Calculations on tetragonal Ba₃ZrSn₂O₉ (space group P4/mmm) (at 4 GPa) with GGA-PBEsol yield a calculated band gap of 1.8 eV.
Calculations on orthorhombic molybdenum digermanide (+3.6% uniaxial strain along [100], other dimensions held) with GGA-PBE yield a N(E) within ~0.4 eV of EF of 0.169 states/eV per atom.
Calculations on trigonal TaV₅C₄Si₂ (space group P-3m1) with DFT-LDA yield a N(E) within ~0.4 eV of EF of 0.646 states/eV per atom.
With GGA-PBE, we obtain for monoclinic LuAlTa₂O₈ (space group P2) a volume per atom of 12 Å³/atom.
With WC, we obtain for rhombohedral ordered Ta₀.₅Nb₀.₅C (space group R-3m) (remark: doubtful: it includes the strain energy of another functional's geometry) an enthalpy of formation of -0.7 eV/atom.
With GGA-PBE, we obtain for Pb2SnTiO6 (space group R3m) a lowest Γ-point phonon frequency excluding acoustic modes (imaginary reported as negative) of -90.13 cm^-1, an ε∞ (isotropic average) of 6.638, a polarization-averaged long-wavelength refractive index of 2.576 and a double refraction (ne − no) of -0.041.
With GGA-PBEsol, we obtain for α-manganese sulphate a theoretical density of 3.491 g/cm^3, a mean nearest-neighbour distance of 1.582 Å, a length of lattice vector a of 5.272 Å, a b-axis length of 8.055 Å, a cell parameter along the c axis of 6.764 Å and an average distance from the Mn site to its 6 nearest neighbors of 2.175 Å. Experiment gives it a density of 3.47 g/cm³ (α, X-ray density, from lattice constants) and a = 5.267, b = 8.046, c = 6.848 Å (diffraction, on the paper's own axes).
With MACE-MPA-0 (machine-learned potential), we obtain for AuO2 (space group P42/mnm) a ΔE (vs. Fd-3m phase) of -112.4 meV/atom.
With DFT-LDA, we obtain for monoclinic TaSbO₅ (space group Pm) (at 12 GPa) (remark: doubtful) a calculated direct band gap of 3.448 eV.
With SevenNet-0+D3(BJ) (machine-learned potential), we obtain for Ba2AlNbO6 (space group Fm-3m) an enthalpy of formation of -3.0 eV/atom.
Calculations on orthorhombic AuCuSn₈ (space group C222) (+1% uniaxial strain along [100]) with MACE-MPA-0 (machine-learned potential) yield a volume per atom of 25 Å³/atom.
Calculations on TaNb3Co8 (space group R3m) (+1.6% uniaxial strain along [0001]) with SevenNet-l3i5 (machine-learned potential) yield a volume per atom of 13 Å³/atom.
With r²SCAN, we obtain for monoclinic ordered In₀.₂₅Ga₀.₂₅Al₀.₅Sb (space group Cm) an enthalpy of formation of -0.2 eV/atom.
Calculations on Rb2KCrF6 (space group Fm-3m) with GGA-PBEsol yield a maximum spin magnetic moment on a single atom of 2.695 μB.
Calculations on rhombohedral ordered In₀.₆Ga₀.₄P₀.₄As₀.₆ (space group R3m) (+1% biaxial strain in the (0001) plane) with WC yield a calculated band gap of 0.0 eV.
Calculations on trigonal HfZr₂N₃ (space group P-3m1) (-2.4% uniaxial strain along [11-20]) with r²SCAN yield a mean lateral strain ε_lat of 0.699 %.
Calculations on rhombohedral Fe₃CdSn (space group R3m) (+1.5% biaxial strain in the (0001) plane, other dimensions held) with GGA-PBE yield a mean nearest-neighbour distance of 2.585 Å, a minimum distance from Sn to its nearest neighbors of 2.699 Å and a longest Sn–neighbour distance in the first coordination sphere of 3.108 Å.
Calculations on clinopyroxene magnesium metagermanate with GGA-PBE yield a longest O–neighbour distance in the first coordination sphere of 1.834 Å.
Calculations on hexagonal titanium(IV) sulfide (space group P6₃mc) with GGA-PBE yield a N(E) within ~0.2 eV of EF of 0.181 states/eV per atom.
Calculations on orthorhombic GeSi₂O₆ (space group C222) (-0.75% biaxial strain in the (001) plane) with SevenNet-0 (machine-learned potential) yield a volume per atom of 15 Å³/atom.
Calculations on trigonal LiMo₃S₆ (space group P-3m1) with DFT-LDA (remark: doubtful: it includes the strain energy of another functional's geometry) yield an enthalpy of formation of -1.0 eV/atom.
With MACE-MPA-0 (machine-learned potential), we obtain for stannite Cu₂HgSnSe₄ an enthalpy of formation of -0.3 eV/atom.
With r²SCAN, we obtain for trigonal ordered AlP₀.₅Sb₀.₅ (space group P3m1) (-0.5% uniaxial strain along [11-20]) a mean lateral strain ε_lat of 0.115 %.
With GGA-PBEsol, we obtain for ZrSiO4 (space group P-4m2) a theoretical density of 5.080 g/cm^3, a mean nearest-neighbour distance of 1.882 Å, a length of lattice vector a of 3.318 Å, a cell parameter along the c axis of 5.444 Å and an average distance from the Si site to its 4 nearest neighbors of 1.817 Å. When ZrSiO4 (zircon, I41/amd) is measured, the density is 4.69 g/cm³ (high type).
With revPBE+D3(BJ), we obtain for Sb2AsPO10 (space group C2) (-0.75% uniaxial strain along [001]) a hole eff. mass (directional harmonic avg.) of 2.719 m₀.
Calculations on cubic MnPtAgPb (space group P-43m) with SCAN yield a N(E) within ~0.4 eV of EF of 0.355 states/eV per atom, a spin polarisation in the vicinity of the Fermi level of -21.03 % and a maximum spin magnetic moment on a single atom of 4.213 μB.
Calculations on theta-aluminium oxide (+4.5% biaxial strain in the (001) plane) with HSE06@PBE yield a calculated band gap of 5.6 eV. Experiment gives unstrained Al2O3 (θ, C2/m) a band gap of 7.4 eV.
With GGA-PBE, we obtain for trigonal ordered Mg₀.₅Cd₀.₅SnO₂ (space group P3m1) an enthalpy of formation of -1.4 eV/atom.
Calculations on orthorhombic HfSnZr₂O₆Te₂ (space group Fmm2) with SevenNet-0 (machine-learned potential) (remark: without LO-TO splitting) yield a highest phonon wavenumber at q = 0 (without LO–TO splitting) of 631 cm^-1.
Calculations on cubic zinc(II) selenide with GGA-PBE yield a calculated direct band gap of 1.140 eV. When it is measured, the band gap is 2.69 eV.
Calculations on cubic HfNi₂ (space group Fd-3m) (on the lattice of HfZn2) with DFT-LDA yield a net magnetization of 0.0 Bohr magnetons per atom.
With PET-OMat-S (machine-learned potential), we obtain for tetragonal elemental silver (space group I4/mmm) (remark: doubtful: the cell is unstable against strain in DFT) a C11 of 81.09 GPa, a C12 of 95.11 GPa, a C13 of 86.08 GPa, a C33 of 98.37 GPa and a C44 of 46.10 GPa.